Simulation summary

When a 2D sheet of B2 In1 N3 (R-3c) (3 layers) is calculated with rev-vdW-DF2, the electron affinity is 3.5 eV.
We ran DFT (r2SCAN) on In3Al3AsP5 (Cm) and found that its calculated band gap is 1.9 eV.
When Y2ScInN4 (yttrium scandium indium nitride) (R3m) is calculated with PET-MAD-S 1.6 (machine-learned potential), the bulk modulus is 166 GPa.
In the lab, undoped GeO2 (rutile, P42/mnm) shows a band gap of 4.68 eV (10 K, optical absorption). We ran HSE06@PBE on a Bi_Ge center in cristobalite-type germanium(IV) oxide (P41212) (1 in 8) and found that its calculated widest gap near the Fermi level is 2.176 eV, its calculated gap between filled and empty levels is 1.457 eV, its net spin moment of the cell is 1 μB and its largest spin moment on one atom is 0.178 μB.
We ran DFT-PBE on the (010) face of Co3NiCu intermetallic (Imm2) (5.3 Å film) and found that its surface energy is 2.2 J/m².
We ran DFT-PBEsol on the (100) face of RuSe2 (ruthenium diselenide) (Pnnm) (7.4 Å film) and found that its work function is 4.9 eV.
When a sheet of WO2Br2 (Pmma) (1 layer) is calculated with DFT (LDA), the electron affinity is 6.4 eV.
When a Pt_Ru center in IrRu intermetallic (R-3m) (1 in 16) is calculated with DFT-PBEsol, the density of states within about 0.4 eV of the Fermi level is 0.936 states/eV per atom.
We ran DFT-PBE on the (010) face of InGa2P3 (indium gallium phosphide) (Imm2) (17.7 Å film) (remark: doubtful: it includes the strain energy of another functional's geometry) and found that its surface energy is 0.7 J/m².
In the lab, Ni (Fm-3m) shows an ordered moment of 0.62 μB (for Ni, neutron scattering). We ran DFT (r2SCAN) on Ni (Fm-3m) and found that its density of states within about 0.2 eV of the Fermi level is 1.255 states/eV per atom, its mean Fermi velocity is 3.490 10⁵ m/s, its spin polarisation near the Fermi level is -77.41 % and its largest spin moment on one atom is 0.738 μB.
We ran PBEsol+D3 on rock-salt cadmium(II) telluride (remark: doubtful) and found that its density of states within about 0.4 eV of the Fermi level is 0.366 states/eV per atom.
When ordered CdSe0.5Te0.5 (R3m) is calculated with HSE06@PBE, the calculated band gap is 0.9 eV.
We ran SCAN on the (11-20) face of C5 Ge1 (P3m1) (4.1 Å film) and found that its work function is 5.3 eV.
We ran DFT-PBEsol on the (110) face of HfWCo intermetallic (Fmmm) (6.4 Å film) and found that its surface energy is 2.8 J/m².
When the (001) surface of Ti2Ag (I4/mmm) (17.8 Å film) is calculated with DFT-PBE, the density of states within about 0.2 eV of the Fermi level is 1.290 states/eV per atom.
We ran PBE+D3(BJ) on a V_In^× center (site 1 of 3) in Ga1 In3 S1 Se3 (P3m1) (32-atom cell) and found that its mean outward shift of the defect site's first shell of neighbours is -0.778 Å and its largest shift of a host atom is 1.326 Å.